19H-silicon carbide (space group P3m1), under uniaxial strain of +3% in the [0001] direction
functional: GGA-PBEsol
cell volume per atom: 10.6 Å³/atom
experimental value: unstrained SiC (P3m1): volume = 10.34 Å³/atom (diffraction)

ordered Sn₀.₅Ge₂.₅N₄ (space group R3̄m), (112̄0) biaxial strain, ε = -1.6%
functional: GGA-PBEsol
cell volume per atom: 10.3 Å³/atom

ordered Cd₀.₅Zn₀.₅Te (space group P3m1)
functional: GGA-PBE
cell volume per atom: 32.8 Å³/atom

low cristobalite (silica)
functional: PW91
cell volume per atom: 13.6 Å³/atom
experimental value: volume = 14.11 Å³/atom (10 K, diffraction)

TiNi2Al (space group Fm-3m)
functional: LDA
cell volume per atom: 12.0 Å³/atom

MoIr₉ (space group P6̄m2)
functional: GGA-PBEsol
cell volume per atom: 14.2 Å³/atom

Pd2AgCu (space group Fm-3m)
functional: PET-OMat-S (machine-learned potential)
cell volume per atom: 15.2 Å³/atom

TaTiN₂ (space group Imm2), (010) biaxial strain, ε = +3%
functional: GGA-PBEsol
cell volume per atom: 10.7 Å³/atom

AlCNi₃ (space group Pm3̄m), under uniaxial strain of +1.5% in the [110] direction
functional: GGA-PBEsol
cell volume per atom: 10.4 Å³/atom

SnWO₅ (space group Pmc2₁), under uniaxial strain of -1% in the [001] direction
functional: GGA-PBEsol
cell volume per atom: 15.9 Å³/atom

La₃Ag (space group P6₃/mmc), at a pressure of 1 GPa
functional: GGA-PBEsol
cell volume per atom: 28.2 Å³/atom

BAl₂PAs₂ (space group Imm2)
functional: PET-OMAD-S (machine-learned potential)
cell volume per atom: 18.6 Å³/atom

Ti₄AlC₂As (space group P6̄m2), under uniaxial strain of +1% in the [11̄00] direction
functional: MACE-MPA-0 (machine-learned potential)
cell volume per atom: 13.6 Å³/atom

LiNiP2O7 (space group C2)
functional: GGA-PBEsol
cell volume per atom: 9.9 Å³/atom

LaTiAl₂O₆ (space group I4̄2m), at a pressure of 1.5 GPa
functional: r²SCAN
cell volume per atom: 10.0 Å³/atom

ordered Sn₀.₁₂₅Si₀.₈₇₅ (space group R3), (112̄0) biaxial strain, ε = -4.5%
functional: PET-OMat-S (machine-learned potential)
cell volume per atom: 18.7 Å³/atom

ordered Zr₀.₂₅Ti₀.₇₅Si (space group Pm)
functional: GGA-PBEsol
cell volume per atom: 15.3 Å³/atom

NiAs (nickel arsenide) (space group Fm3̄m)
functional: PET-OMat-S (machine-learned potential)
cell volume per atom: 14.9 Å³/atom
experimental value: NiAs (P63/mmc): volume = 14.07 Å³/atom (diffraction)

Fe3Si3P (space group Pnma)
functional: GGA-PBE
cell volume per atom: 12.1 Å³/atom

HfZrN (space group Pm), (001) biaxial strain, ε = +1.5%
functional: GGA-PBEsol
cell volume per atom: 15.6 Å³/atom

Ga7AlP8 (space group P3m1), -1% biaxial strain in the (0001) plane
functional: GGA-PBEsol
cell volume per atom: 19.8 Å³/atom

ThRh₂Si₂ (space group I4/mmm), (100) biaxial strain, ε = -1.2%
functional: PET-OMat-S (machine-learned potential)
cell volume per atom: 17.0 Å³/atom

2H-zinc selenide, (0001) biaxial strain, ε = +3%
functional: Stillinger-Weber (force field)
cell volume per atom: 23.6 Å³/atom
experimental value: unstrained ZnSe (P63mc): volume = 22.39 Å³/atom (diffraction)

VB (vanadium monoboride) (space group Fm3̄m)
functional: LDA
cell volume per atom: 9.3 Å³/atom
experimental value: VB (Cmcm): volume = 9.43 Å³/atom (diffraction)

Li2GeO3 (space group Cmc21), +1% biaxial strain in the (010) plane
functional: r²SCAN
cell volume per atom: 10.7 Å³/atom
experimental value: unstrained Li2GeO3 (Cmc21): volume = 10.66 Å³/atom (diffraction)

Rb₂PdF₆ (space group Fm3̄m), (001) biaxial strain, ε = -3%
functional: SevenNet-l3i5 (machine-learned potential)
cell volume per atom: 18.1 Å³/atom
experimental value: unstrained Rb2PdF6 (Fm-3m): volume = 17.48 Å³/atom (diffraction)

V₃Se₄ (space group C2/m), (001) biaxial strain, ε = +2%
functional: GGA-PBEsol
cell volume per atom: 17.7 Å³/atom
experimental value: unstrained V3Se4 (C2/m): volume = 18.24 Å³/atom (diffraction)

CdHgSeTe (space group R3m)
functional: GGA-PBEsol
cell volume per atom: 31.5 Å³/atom

YAl₃Te₄ (space group I422)
functional: r²SCAN
cell volume per atom: 27.7 Å³/atom

Ta3NbSe10 (space group P4mm)
functional: MACE-MPA-0 (machine-learned potential)
cell volume per atom: 40.4 Å³/atom

dhcp aluminum
functional: rSCAN
cell volume per atom: 16.1 Å³/atom
experimental value: Al (Fm-3m): volume = 16.60 Å³/atom (diffraction)

CuAu-ordered Ga₀.₅Al₀.₅N (space group P4̄m2), (001) biaxial strain, ε = -2%
functional: vdW-DF
cell volume per atom: 11.3 Å³/atom